Experiment gives unstrained CdSe (P63mc) a volume of 28.05 Å³/atom (diffraction). According to AM05, CdSe (space group Fm-3m) (-0.75% uniaxial strain along [001]) has a volume per atom of 22.4 Å^3/atom.